Computed values

vanadium ruthenium gallium silicide (V₄Ru₈GaSi₃) [Pmmm]; DFT-PBEsol; formation energy: -0.51 eV atom⁻¹
Tl3SCl [C2/m], In substituting for Tl (next to 3 S), 1 in 18; rVV10; energy of substitution: -0.07 eV
iridium nickel silver oxide (IrNi₂AgO₆) [R3], fluorine substituting for oxygen (4-fold site), 1 in 24; DFT-r2SCAN (remark: doubtful); mean density of states in a window of roughly ±0.4 eV centred on EF: 0.462 states/eV per atom; spin polarisation near the Fermi level: 11.65 %; net magnetic moment of the simulation cell (spin only): 8.546 Bohr magnetons; largest atomic spin magnetic moment: 1.548 Bohr magnetons
ZrAuGa intermetallic [P6₃mc], (11-20) slab, 4.4 Å film; optPBE-vdW (remark: doubtful: it includes the strain energy of another functional's geometry); E_surf: 1.41 J m-2
Ba3Mg2Al7 [C2/m], neutral Mg vacancy, 36-atom cell; SG4; mean density of states in a window of roughly ±0.4 eV centred on EF: 0.481 states/eV per atom
Ag₂HgGeS₃Te [Cm], bismuth substituting for tellurium, 1 in 4; MACE-MPA-0 (machine-learned potential); energy of substitution: 0.74 eV
lanthanum indium fluoride (LaInF₆) [Fm-3m], neutral interstitial lanthanum, 32-atom cell; DFT-r2SCAN; largest host-atom relaxation distance: 0.512 Å
Sr3Nb2O7 [I4/mmm], neutral Nb interstitial, 24-atom cell; DFT-r2SCAN; mean density of states in a window of roughly ±0.4 eV centred on EF: 0.358 states/eV per atom
MnCu2Ga [Fm-3m]; PBEsol+SOC; theoretical band gap: 0.00 eV
WPt₆In intermetallic [P4/mmm], neutral tungsten on the indium site, 32-atom cell; DFT-HSE06; mean density of states in a window of roughly ±0.4 eV centred on EF: 0.633 states/eV per atom
VPt2Se4Te2 [C2/m], neutral Te vacancy, 27-atom cell, from the pure elements; PET-OMat-S (machine-learned potential) (remark: doubtful: it includes the strain energy of another functional's geometry); E_form: 1.33 eV
Pd5InGe [P4/mmm]; DFT-HSE06; mean density of states in a window of roughly ±0.4 eV centred on EF: 0.250 states/eV per atom
Rb₂GeF₆ [P-3m1]; SevenNet-0 (machine-learned potential); V/N: 17.0 Å³/atom [measured: volume = 15.61 Å³/atom (diffraction)]
Ga₇P₂As₃Sb₂ [R3m], nitrogen substituting for phosphorus (site 1 of 2), 12.5% N; DFT-r2SCAN; unit-cell edge length a: 4.039 Å; lattice parameter c: 69.29 Å; mean dopant–neighbour distance over the 4 closest atoms: 2.127 Å; volume change per atom: -1.658 %
Mg₄NiAu₂ intermetallic [R-3m], (10-10) slab, 3.9 Å film; rMS-RPBEl; theoretical band gap: 0.00 eV
iron chromium sulfide (FeCr₂S₄) [C2/m], (010) slab, 7.8 Å film; DFT-r2SCAN (remark: doubtful: the cell isn't fully relaxed); mean density of states in a window of roughly ±0.2 eV centred on EF: 0.226 states/eV per atom; spin polarisation near the Fermi level: 69.01 %; largest atomic spin magnetic moment: 3.197 Bohr magnetons